Simulation summary

rhombohedral WS2 (+0.8% uniaxial strain along [11-20]) was studied in PBE+D3(BJ), where its E_strained − E_unstrained equals 0.768 meV per atom and its uniaxial stress (tension positive) equals 1.846 GPa.
ordered Sn0.5Si0.5O2 (space group P63) was studied in PBE, where its me* equals 0.58 mₑ.
AlB5P6 (space group Cm) (+0.8% uniaxial strain along [100]) was studied in HSE06@PBE, where its calculated energy gap equals 1.78 eV.
Ti5CN4 (space group I4/m) was studied in PW91, where its Fermi-level density of states equals 0.381 states/eV per atom.
WMoS3Se (space group Cm) was studied in PBE+D3(BJ), where its hole effective mass (harmonic mean over directions) equals 0.729 mₑ.
PtNi7Si8 (space group Cm) (+1.5% uniaxial strain along [010]) was studied in PBE (remark: doubtful), where its E_strained − E_unstrained equals 1.116 meV per atom.
ScSn2NbO6 (space group Amm2) was studied in MACE-MPA-0 (machine-learned potential), where its VRH shear modulus G equals 29.02 GPa and its Young's modulus (Voigt–Reuss–Hill average) equals 78.41 GPa.
Within PBEsol, rhombohedral KO3I is found to have a total (electronic + ionic) dielectric constant of 10.7. Measurements on KO3I (P1) find a static permittivity of 16.85 (298 K, at 2 MHz).
Within r2SCAN, CaZrO3 (space group Cm) is found to have a shortest Zr–X distance (X in the first shell) of 1.950 Å and a longest Zr bond length in the first coordination shell of 2.309 Å.
NdV4FeTl7 (space group Imm2) was studied in PBE, where its average volume per atom equals 21.6 Å³/atom.
Within PBEsol, kesterite Cu2ZnSnSe4 (space group I-4) (-0.75% biaxial strain in the (001) plane) is found to have an E_strained − E_unstrained of 0.627 meV per atom.
Within PBEsol, ordered In0.5Ga0.5Sb (space group P3m1) (-1.2% uniaxial strain along [11-20]) is found to have an E_strained − E_unstrained of 0.998 meV per atom and a uniaxial stress (tension positive) of -0.776 GPa.
Hf2ZrCN2 (space group Pm) was studied in PBE (remark: doubtful: it includes the strain energy of another functional's geometry), where its formation energy from the elements equals -1.52 eV/atom.
rock-salt BaTe was studied in RPBE, where its calculated energy gap equals 1.79 eV.
Within PBEsol, L12 Pt3Zn is found to have a N(E) within ~0.2 eV of EF of 0.847 states/eV per atom, a mean Fermi velocity ⟨vF⟩ of 4.493 10⁵ m/s, a VRH shear modulus G of 82.20 GPa, a Young's modulus (Voigt–Reuss–Hill average) of 221.9 GPa, an elastic stiffness c11 of 315.3 GPa and an elastic stiffness c12 of 210.9 GPa.
AlB3N4 (space group P-6m2) (at 1.5 GPa) was studied in GFN1-xTB (tight binding), where its average volume per atom equals 10.7 Å³/atom.
CrAs (space group P63/mmc) was studied in MACE-MPA-0 (machine-learned potential), where its formation energy from the elements equals -0.18 eV/atom.
Within PBE+D3, rock-salt SiC is found to have an average volume per atom of 8.2 Å³/atom. When SiC (R3m) is measured, the volume is 10.36 Å³/atom (diffraction).
Ti2Ru4PtAl3 (space group R3m) (+1.5% uniaxial strain along [0001]) was studied in PET-OMat-S (machine-learned potential), where its average volume per atom equals 14.2 Å³/atom.
Within PBE, InTaO2 (space group R-3m) (at 15 GPa) (remark: doubtful) is found to have a mean Fermi velocity ⟨vF⟩ of 6.886 10⁵ m/s.
PbZrO3 (space group P4mm) (+1% biaxial strain in the (001) plane) was studied in PW91, where its me* equals 0.34 mₑ.
Within PET-MAD-S 1.6 (machine-learned potential), ZrMoN2 (space group P-3m1) (+1.5% biaxial strain in the (11-20) plane) is found to have an average volume per atom of 11.5 Å³/atom.
MgTe (space group F-43m) was studied in PBE, where its density ρ equals 3.662 g cm⁻³, its average nearest-neighbor distance ⟨dNN⟩ equals 2.818 Å, its cell parameter a equals 6.507 Å and its mean bond length between the Mg site and its 4 nearest neighbours equals 2.818 Å. Measurements on MgTe (F-43m) find a = 6.42 Å (zincblende). Measurements on MgTe (wurtzite, P63mc) find a density of 3.85 g/cm³.
Within BLYP, ordered SnS1.75Se0.25 (space group R3m) is found to have an average volume per atom of 27.4 Å³/atom.
PtNiGeSi (space group Pm) (+1% biaxial strain in the (010) plane) was studied in PBE, where its average volume per atom equals 14.7 Å³/atom.
CsCl-type MgAg (-1.5% uniaxial strain along [110]) was studied in PET-OMAD-S (machine-learned potential), where its average volume per atom equals 17.6 Å³/atom. When unstrained MgAg (Pm-3m) is measured, the volume is 18.00 Å³/atom (diffraction).
ZrI4 (space group P-43m) was studied in HSE06, where its calculated smallest direct gap equals 3.676 eV.
Within PET-OMat-S (machine-learned potential), ordered Hf0.25Zr0.75O2 (space group P-4m2) (+3.6% uniaxial strain along [001]) is found to have an average volume per atom of 11.8 Å³/atom.
ordered Sr0.5Ba0.5PbS3 (space group I-42m) (at 3 GPa) was studied in LDA, where its average volume per atom equals 25.9 Å³/atom.
Pb3Zr2TiO9 (space group Pm) was studied in r²SCAN+rVV10, where its calculated energy gap equals 2.96 eV.
MnZnAl4Te8 (space group C2) was studied in PBEsol, where its me* equals 0.51 mₑ.
A 2D slab of MoZrS4 was studied in PBE (remark: doubtful), where its N(E) within ~0.2 eV of EF equals 0.614 states/eV per atom.